First-principles data

With SevenNet-0 (machine-learned potential), we obtain for LiGdO₂ [Pnma] an E_form of -2.9 eV per atom.

With r²SCAN+SOC, we obtain for LaSc2Ga2 [I4/mmm] an E_form of -0.6 eV per atom.

Calculations on TiWCo₄Ru₂Al₄ [Pmm2] with r²SCAN yield an E_form of -0.5 eV per atom.

Calculations on TaPt [Pmma] with r²SCAN+SOC yield an E_form of -0.7 eV per atom.

With HSE06, we obtain for beta-Mn₂V₂O₇ an E_form of -2.3 eV per atom.

With vdW-DF-cx, we obtain for ScAg3AsPO8 [Cm] an E_form of -1.7 eV per atom.

Calculations on Sc4GeBiTe2 [P2/m] with PBEsol yield an E_form of -1.0 eV per atom.

Calculations on KGeO₆I [P312] with r²SCAN yield an E_form of -1.2 eV per atom.

With r²SCAN+SOC, we obtain for CaZrIr₂Al [I4̄m2] (remark: doubtful: it includes the strain energy of another functional's geometry) an E_form of -0.8 eV per atom.

With LDA, we obtain for a nanosheet of GeSbTe₃ [P2₁/m] (1 layer) (remark: doubtful: it includes the strain energy of another functional's geometry) an E_form of 0.0 eV per atom.

With HSE06, we obtain for Ni₄Bi₂Sb₂AsP₃ [P1] (remark: doubtful: it includes the strain energy of another functional's geometry) an E_form of -0.2 eV per atom.

Calculations on In₅SnSb₂AsTe [P1] with PBEsol+D3 (remark: doubtful: it includes the strain energy of another functional's geometry) yield an E_form of -0.1 eV per atom.

Measurements on AuSn2 (Pbca) find a formation enthalpy of -42.5 kJ/mol, or -0.147 eV per atom (by solution calorimetry). Calculations on AuSn₂ [C2/c] with PBEsol yield an E_form of -0.1 eV per atom.

Calculations on MgPd2 [Pnma] with rev-vdW-DF2 (remark: doubtful: it includes the strain energy of another functional's geometry) yield an E_form of -0.6 eV per atom.

With r²SCAN, we obtain for Sr₂Mg₂Ag₃AuZn₂ [C2] (remark: doubtful: it includes the strain energy of another functional's geometry) an E_form of -0.3 eV per atom.

Calculations on MoReS4 [Pm] with optPBE-vdW (remark: doubtful: it includes the strain energy of another functional's geometry) yield an E_form of -0.7 eV per atom.

With PBEsol, we obtain for InAl₄N₂P₃ [R3m] an E_form of -0.5 eV per atom.

Calculations on Hf₃Ni₂Si₄ [C2/m] with r²SCAN yield an E_form of -0.8 eV per atom.

With MS-B86bl, we obtain for In₃GaAs₄ [Pm3̄m] an E_form of 0.0 eV per atom.

Calculations on Ga₄AlBAs₄Sb₂ [Cm] with optB88-vdW (remark: doubtful: it includes the strain energy of another functional's geometry) yield an E_form of -0.2 eV per atom.

Calculations on TiCrC [R3m] with WC (remark: doubtful: it includes the strain energy of another functional's geometry) yield an E_form of -0.4 eV per atom.

With r²SCAN+rVV10, we obtain for Mg₃Se₂Te [Cc] (remark: doubtful: it includes the strain energy of another functional's geometry) an E_form of -1.3 eV per atom.

With r²SCAN, we obtain for TiNi₃Zn₂ [P4/mmm] an E_form of -0.3 eV per atom.

With OFR2, we obtain for TiNiGe half-Heusler (remark: doubtful: it includes the strain energy of another functional's geometry) an E_form of -0.7 eV per atom.

With r²SCAN+D3(BJ), we obtain for a nanosheet of ZnRe₂O₈ [P3̄m1] (1 layer) an E_form of -1.6 eV per atom.

Calculations on CdHg₄Se₃Te₂ [Imm2] with PET-OMat-S (machine-learned potential) yield an E_form of -0.2 eV per atom.

Calculations on Ir₃NiB₃ [R3̄] with PET-OMat-S (machine-learned potential) yield an E_form of -0.2 eV per atom.

With HSE06, we obtain for Pb₄SnSSe₄ [C2/m] (remark: doubtful: it includes the strain energy of another functional's geometry) an E_form of -0.6 eV per atom.

Calculations on Mo₂Sb₃ [C2/m] with SOGGA yield an E_form of -0.1 eV per atom.

With PBEsol, we obtain for Pd₃Zn₂Al₂ [R3̄m] an E_form of -0.6 eV per atom.

Calculations on Ba₃Fe₂SnO₉ [P3̄m1] with LDA (remark: doubtful: it includes the strain energy of another functional's geometry) yield an E_form of -2.4 eV per atom.

Calculations on CrGeO4 [I41md] with TM (remark: doubtful: it includes the strain energy of another functional's geometry) yield an E_form of -1.9 eV per atom.